Computed values

- Al₂GaPAs₂ (space group P3m1), -3.6% equibiaxial strain in (0001): GLLB-SC theoretical band gap 1.7 eV
- Al₄Te₂SeS (space group P3m1), +0.8% equibiaxial strain in (0001): PBE+D3(BJ) min. optical phonon freq. at Γ (imag. as negative) 23.63 cm-1
- AuLi₂P (space group P6₃/mmc): r2SCAN meta-GGA (remark: without LO-TO splitting) maximum zone-center phonon frequency (no LO-TO splitting) 433 cm-1
- Co3Cu3Cd2N2 (space group P-4m2): GGA-PBEsol DOS within ~0.2 eV of EF 0.450 states/eV per atom, spin polarization near the Fermi level -18.26 %, max. atomic spin moment ms 0.880 μB
- yttrium monoaluminate (YAlO₃) (space group R32): r2SCAN meta-GGA c33 240.1 GPa, c44 77.92 GPa, VRH Poisson's ratio 0.311, longitudinal wave velocity of the polycrystalline aggregate 7.863 km s⁻¹, speed of sound (shear waves, polycrystal) 4.120 km s⁻¹, Debye temperature derived from elastic moduli 610.1 K [experiment: YAlO3 (Pnma): longitudinal speed of sound = 8.13 km/s (at room temperature, from the elastic moduli and density); YAlO3 (perovskite structure, Pnma): transverse speed of sound = 4.57 km/s (polycrystal)]
- SrPbHf2O6 (space group Pmm2): PBE0@PBE theoretical min. direct gap 5.620 eV
- trisodium antimonide (Na₃Sb) (space group Pmm2), +1.6% strain applied along the [010] axis: SCAN (remark: doubtful) DOS within ~0.2 eV of EF 0.213 states/eV per atom, Fermi-surface average of vF 7.070 10⁵ m/s
- Ga₄Zn₃Mg₃N₈ (space group C2), at the lattice parameters of Mg₃Zn₃Al₄N₈: PBE0 theoretical min. direct gap 3.323 eV
- Ge2InTaO6 (space group P4/mmm): GGA-PBE me* 0.28 m0
- PbGe7 (space group P3m1): GGA-PBEsol (remark: without LO-TO splitting) maximum zone-center phonon frequency (no LO-TO splitting) 267 cm-1
- Zn₃CdS₄ (space group P3m1), +1.5% equibiaxial strain in (10-10): GGA-PBE atomic volume 22 A^3/atom
- γ′-AlPt₃, +1.6% equibiaxial strain in (001): revPBE atomic volume 15 A^3/atom
- NiNaKF₄ (space group Fmm2), pressure: 7.5 GPa: r2SCAN meta-GGA magnetization M 0.0 μ_B/atom
- MoTiPdSe₆, free-standing 2D crystal: r2SCAN meta-GGA DOS within ~0.2 eV of EF 0.211 states/eV per atom
- WC-type molybdenum monocarbide, -1% strain applied along the [0001] axis: GGA-PBE atomic volume 10 A^3/atom
- tetragonal RuTa, (001) biaxial strain, ε∥ = +2%, ε⊥ = 0: GGA-PBE average nearest-neighbour interatomic distance 2.791 Å, shortest Ta–neighbor distance in the first coordination shell 2.791 Å, distance from Ta to its farthest first-shell neighbor 3.418 Å
- TaHf2Si3C6 (space group P3m1), on the lattice of TaTi2Si3C6: r2SCAN meta-GGA theoretical band gap 0.0 eV
- diarsenic tritelluride (As₂Te₃), free-standing 2D crystal: WC me* 0.11 m0
- GeSi₃ (space group Cm), +1.5% strain applied along the [100] axis: GFN1-xTB (tight binding) atomic volume 23 A^3/atom
- CdSiNSb (space group P3m1), +1.5% strain applied along the [1-100] axis: PW91 min. optical phonon freq. at Γ (imag. as negative) 65.01 cm-1
- hexagonal La2O3 (space group P-3m1), +1.6% biaxial strain in the (0001) plane, other dimensions held: r2SCAN meta-GGA me* 1.27 m0
- CoFeO₂ (space group P2/m): GGA-PBEsol (remark: doubtful: the average over energy may be far from the value at the Fermi level itself, and can even change the other way) DOS within ~0.4 eV of EF 0.593 states/eV per atom
- ReMoW₂Te₈ (space group Pm): DFT-LDA E_form 0.0 eV per atom
- In3AlAs4 (space group Pmm2): GGA-PBEsol bulk elastic modulus 60 GPa